| Formula | Space group | Case | Functional | Remark | Highest zone-center phonon [cm-1] | experiment |
|---|---|---|---|---|---|---|
| Mg2Cu3S4Te | R3m | +3% uniaxial strain along [0001] | DFT-r2SCAN | without LO-TO splitting | 401 | - |
| VNbTa3N5 | P3m1 | - | MACE-MPA-0 (machine-learned potential) | without LO-TO splitting | 551 | - |
| C11b Cr2Al | I4/mmm | +2% uniaxial strain along [100], other dimensions held | DFT-HSE06 | without LO-TO splitting | 430 | - |
| SnCdLi2Se4 | I-42m | - | SevenNet-l3i5 (machine-learned potential) | without LO-TO splitting | 331 | - |
| magnesium orthogermanate (Mg2GeO4) | Fd-3m | -3% uniaxial deformation along [001] | rigid-ion Morse (force field) | without LO-TO splitting | 888 | unstrained Mg2GeO4 (Fd-3m): highest zone-centre phonon 777 cm⁻¹ (powder, Raman) |
| Al5As3Sb2 | R3m | on the lattice of Ga5As3Sb2 | PET-MAD-S 1.6+D3(BJ) (machine-learned potential) | without LO-TO splitting | 382 | - |
| InScN2 | R3m | biaxial ε_∥ = -1.5%, (0001) plane | DFT-r2SCAN | without LO-TO splitting | 606 | - |
| Ra2NaO6Br | Fm-3m | biaxial ε_∥ = -1%, (001) plane | DFT-HSE06 | without LO-TO splitting | 675 | - |
| BTaO4 | F-43m | - | DFT (LDA) | without LO-TO splitting | 1167 | - |
| Mg4SbPN6 | Cm | - | DFT-r2SCAN | without LO-TO splitting | 941 | - |
| Ru3Si | Fm-3m | on the lattice of Fe3Si | DFT-PBEsol | without LO-TO splitting | 411 | - |
| BiCo4In4Sb3 | P-43m | +1% uniaxial deformation along [110] | DFT-PBEsol | without LO-TO splitting | 199 | - |